First-principles data

Compound & Space group & System & Functional & Remark & Result & lab value \\
\hline
trigonal Cs2RbPb3I9 & P-3m1, no. 164 & - & GGA-PBE & - & unit-cell edge length a 9.029 Å; length of lattice vector c 11.05 Å; density 4.500 g/cm3; nearest-neighbor distance averaged over all atoms 3.445 Å & - \\
trigonal In2AlN2As & P3m1, no. 156 & - & PBE+D4 & - & atomic volume 17.2 Å^3/atom & - \\
WO3 & Pm-3m & -0.5% biaxial strain in the (001) plane & GGA-PBEsol & without LO-TO splitting & ω_max(Γ) 581 cm^-1 & - \\
Re3Mn3Sn2 & Pm & - & GGA-PBE & - & mean density of states in a window of roughly ±0.2 eV centred on EF 0.680 states/eV per atom; spin polarization around the Fermi energy -6.21 %; maximum local spin moment 3.072 Bohr magnetons & - \\
cubic YTiO3 & Pm-3m, no. 221 & - & LDA (VWN) & - & mean density of states in a window of roughly ±0.2 eV centred on EF 0.364 states/eV per atom & - \\
fluorite titanium dioxide & - & - & GW (G₀W₀@PBE) & - & calculated direct gap Eg,dir 3.019 eV & TiO2 (anatase, I41/amd): smallest direct gap 3.98 eV (experiment quoted from earlier work) \\
TiW & Cmmm & - & revPBE & - & mean density of states in a window of roughly ±0.2 eV centred on EF 1.425 states/eV per atom; average vF 3.947 10⁵ m/s & - \\
orthorhombic ScB3N4 & Imm2, no. 44 & at p = 3 GPa & rev-vdW-DF2 & - & mean density of states in a window of roughly ±0.2 eV centred on EF 0.206 states/eV per atom & - \\